PaPt₃ (space group P6₃/mmc, no. 194), (101̄2) slab by r2SCAN meta-GGA => vacuum work function 4.60 eV
D0a TaNi₃ by r2SCAN meta-GGA => average volume per atom 12.0 Å3/atom; vs expt.: volume = 12.22 Å³/atom (diffraction)
SmNiZn2 (space group Cmcm), (170) surface, no spin by r2SCAN meta-GGA => surface energy σ 1.28 J m-2
ordered CuInTe₀.₅S₁.₅ (space group C2, no. 5) by r²SCAN+rVV10 => D_calc 5.26 g/cc, signed distance to the hull of all other phases (positive above) 27 meV per atom, cohesive energy per atom 3.69 eV atom⁻¹
Mg₂CdSe₃ (space group Cc, no. 9) by r²SCAN+rVV10 => ionisation energy of a hydrogen-like donor 51.6 meV, effective donor Bohr radius aD 18.7 angstrom, static dielectric constant for point-charge screening 7.5
LiCdInSe₃ (space group P2₁, no. 4) by r²SCAN+rVV10 => Debye velocity vD 1.91 km s⁻¹, fastest elastic wave speed in any crystal direction 3.77 km s⁻¹, lowest elastic wave velocity along any direction 1.56 km s⁻¹, characteristic acoustic impedance of the polycrystalline material 16.9 MRayl, amorphous limit of the lattice thermal conductivity at 300 K from the Cahill model 0.41 W/m-K
Ca₂AlF₇ (space group Pnma, no. 62) by r2SCAN meta-GGA => net magnetization 0.00 Bohr magnetons per atom
Fe₂Al₃Si (space group P4mm, no. 99), (001) slab by r2SCAN meta-GGA => surface energy σ 1.69 J m-2
PdSbO₄ (space group P2₁/c, no. 14) by r2SCAN meta-GGA => maximum atomic magnetic moment μ_max 0.60 μB, μ0M 0.00 T, E(lowest non-FM order) − E(FM) -5 meV per magnetic atom
PrPd₂Si₂ (space group I4/mmm, no. 139), (102) slab by r2SCAN meta-GGA => surface energy σ 1.41 J m-2
Au₂TlBi₂ (space group C2/m, no. 12), (401̄) slab by r²SCAN+rVV10 => vacuum work function 4.16 eV
TiTa2C3 (space group Immm), dilute Zr solute by r2SCAN meta-GGA => zirconium heat of solution -1.92 eV, solution enthalpy ΔH_sol of Zr at the solid solubility limit 0.27 eV, volume change per Zr solute atom 5.3 Å³
V6MnSi (space group Pm-3), (210) surface by r2SCAN meta-GGA => surface energy σ 2.61 J m-2
Ag₈Cd₁₅Ga₈SnS₃₂ (space group P1, no. 1), (100) slab by r2SCAN meta-GGA => surface energy σ 0.30 J m-2
Bi₃Al₅O₁₂ (space group Ia3̄d, no. 230) by r2SCAN meta-GGA => bulk modulus B0 174 GPa
Li₂Cu₃Zn (space group R3̄m, no. 166), (0001) slab by RPBE (remark: relaxed again to a volume 8% larger than its try's) => ΔE_H (RPBE) -0.154 eV, adsorption energy of CO calculated with the RPBE functional -0.60 eV, ΔE_H* − ΔE_CO* from RPBE 0.45 eV